Calculated properties

## Al3CoRu2 (P4/mmm, #123)
HSE12 results
calculated band gap: 0.00 eV

## N2SrTi (P4/nmm, #129)
AM05 results
mean atomic volume: 14.3 Å3/atom

## As4Be2GeSn (I-4, #82), (001) biaxial strain, ε = +2%
HSE results
calculated direct gap E_g,dir: 1.496 eV
elastic strain energy: 6.942 meV per atom
⟨σ_∥⟩ (tension positive): 2.589 GPa

## Cl6Fr2InTl3 (Amm2, #38)
TASK results
electron band mass: 0.75 mₑ

## CoMg2Sn (P63/mmc, #194)
mTASK results
calculated band gap: 0.00 eV

## MgIr3 (Imm2), at 3 GPa
r²SCAN results
longest Ir–neighbour distance in the first coordination sphere: 2.800 Å
volume change: -1.075 %

## SbSc2Te (P4/mmm, #123)
rSCAN results
heat of formation: -1.24 eV per atom

## Sc2Au2CuZnAl2 (P-4m2)
GGA-PBEsol results
elastic stiffness c33: 134.9 GPa
elastic stiffness c44: 63.26 GPa
Hill-averaged Poisson ratio: 0.366
isotropic aggregate V_P: 4.422 km/s
polycrystalline shear wave velocity: 2.035 km/s
θ_D from elastic constants: 269.8 K

## GeSc2Te (P63/mmc, #194)
DFT-LDA results
heat of formation: -1.15 eV per atom

## NbO12Ta5Zr2 (P1, #1)
r2SCAN+D3(BJ)-ATM results
remark: doubtful
electron band mass: 2.40 mₑ

## As2SSc3 (Immm, #71), (100) biaxial strain, ε = -3%
MS0 results
mean atomic volume: 19.0 Å3/atom

## Pd3Rh (Pm-3m, #221), lattice fixed to that of Pd3Ag
GGA-PBEsol results
electron-phonon resistivity at 300 K: 9.5 μΩ·cm

## Ag3AuTe2 (R32, #155)
GGA-PBEsol results
elastic stiffness c44: -0.15 GPa

## As3GaIn3P (R3m, #160)
SG4 results
calculated band gap: 0.00 eV

## HfN2Zr (P63/mmc, #194)
r²SCAN results
a-axis lattice constant: 3.192 Å
length of lattice vector c: 10.77 Å
mass density: 10.40 g/cm3
mean nearest-neighbour distance: 2.253 Å
shortest Zr–X distance (X any atom): 2.347 Å

## Ta3W2Mo (P3m1)
GGA-PBEsol results
minimum optical phonon frequency ω_min at the Γ point (imaginary modes negative): 136.8 cm⁻¹
phonon-limited in-plane resistivity ρ_ab at 300 K: 6.576 μΩ·cm
e-ph resistivity at 300 K (I ∥ c): 7.514 μΩ·cm
dimensionless electron–phonon coupling λ_el-ph: 0.359
mean free path l_e of conduction electrons at 300 K: 11.68 nm

## CuGa3Sb2Te2 (P-4m2, #115)
GGA-PBEsol results
heat of formation: -0.17 eV per atom

## Hf2NSi (Immm, #71)
HSE results
heat of formation: -0.49 eV per atom

## Au2ZnZr (Fm-3m, #225)
optB88-vdW results
density of electronic states g(E) within roughly 0.2 eV on either side of the Fermi level: 0.424 states/eV per atom
average electron speed at the Fermi level: 6.586 10⁵ m/s

## purple gold (Al2Au), +2.4% (001) biaxial strain, out-of-plane dimension fixed
SevenNet-l3i5 (machine-learned potential) results
remark: without LO-TO splitting
ω_max(Γ): 211 cm⁻¹

## Li5NaPo2Te (Imm2, #44)
optB88-vdW results
remark: doubtful: the cell isn't fully relaxed
mixing energy relative to Na6TePo2 and Li6TePo2 in the Immm structure: 19.93 meV per atom

## As2Na4Sr (R-3m, #166)
r2SCAN+SOC results
electron band mass: 0.12 mₑ

## Mo2Si4VZr (Pmm2, #25)
HSE results
calculated band gap: 0.00 eV

## CuInY (P63/mmc, #194)
HSE results
minimum optical phonon frequency ω_min at the Γ point (imaginary modes negative): 46.02 cm⁻¹

## KBaSb (P63/mmc)
PET-OMAD-S (machine-learned potential) results
B_0: 23 GPa

## GeI6Sr2 (R-3m, #166)
DFT-LDA results
mean atomic volume: 38.7 Å3/atom

## CdCuZn2 (P4/mmm, #123)
r²SCAN results
mass density: 8.524 g/cm3
mean nearest-neighbour distance: 2.616 Å
a-axis lattice constant: 3.021 Å
length of lattice vector c: 6.545 Å
avg. NN distance at the Cd site (14 neighbors): 2.969 Å

## AlAsTe2 (R3m)
PET-OMAD-S (machine-learned potential) results
minimum optical phonon frequency ω_min at the Γ point (imaginary modes negative): 56.74 cm⁻¹

## bcc K, (001) biaxial strain, ε = -1%
AM05 results
density of electronic states g(E) within roughly 0.2 eV on either side of the Fermi level: 0.753 states/eV per atom
average electron speed at the Fermi level: 8.252 10⁵ m/s
elastic strain energy: 0.172 meV per atom
⟨σ_∥⟩ (tension positive): -0.029 GPa

## GaAlBAs3 (Imm2)
rSCAN results
remark: doubtful: it includes the strain energy of another functional's geometry
heat of formation: -0.22 eV per atom

## MnZn3O4 (P-43m)
PET-OMat-S (machine-learned potential) results
B_0: 120 GPa

## Ag3P11 (Cm, #8)
HSEsol results
mean atomic volume: 19.9 Å3/atom
observed: volume 20.31 Å³/atom (diffraction)